DFT results

1. GaSBr, ultrathin sheet: DFT (PBEsol) a-axis lattice constant 3.528 Å, cell length b 4.993 Å, thickness between the outermost atoms 5.584 Å
2. monoclinic Al₃ScO₆ in Cm, #8: DFT (r2SCAN) a-axis lattice constant 10.80 Å, cell length b 2.926 Å, c 6.338 Å, ρ 3.822 g/cm3, average distance from each atom to its closest neighbor 1.862 Å, conventional-cell β 105.8 °
3. γ-InSe in R3m, S substituting for Se (site 1 of 2), 1 in 14: PBE+D3(BJ) a-axis lattice constant 4.026 Å, c 24.86 Å, avg. dopant–NN distance (3 neighbors) 2.550 Å, per-atom volume change ΔV/V_0 -0.707 %
4. beta-Mn2V2O7 in C2/m: DFT (PBE) a-axis lattice constant 6.407 Å, cell length b 8.763 Å, c 5.061 Å [lab value: a = 6.713, b = 8.725, c = 4.969 Å (beta, monoclinic, diffraction, on the paper's own axes)]
5. tetragonal ZnMgO₂ in P4̄m2, #115, Ag_{Mg}, 1 of 8 replaced: DFT (PBEsol) a-axis lattice constant 3.290 Å, c 4.441 Å, avg. dopant–NN distance (4 neighbors) 2.185 Å, per-atom volume change ΔV/V_0 1.492 %
6. Pb2SSe in P4mm, In substituting for Pb (next to 2 S and 4 Se), 1 in 16: rev-vdW-DF2 a-axis lattice constant 4.276 Å, c 6.079 Å, avg. dopant–NN distance (6 neighbors) 2.973 Å, per-atom volume change ΔV/V_0 -0.666 %
7. tetragonal Ni₂KSe₂ in I4/mmm, #139, Na_{K}, 1 of 5 replaced: DFT (PBEsol) a-axis lattice constant 3.857 Å, c 12.66 Å, avg. dopant–NN distance (20 neighbors) 3.566 Å, per-atom volume change ΔV/V_0 -1.520 %
8. zinc-blende indium antimonide: DFT (PBEsol) a-axis lattice constant 6.523 Å, ρ 5.661 g/cm3, average distance from each atom to its closest neighbor 2.825 Å, Sb–neighbour distance averaged over the 4 closest atoms 2.825 Å [lab value: a = 6.47 Å (single crystal, 300 K), density 5.775 g/cm³ (cubic, 300 K)]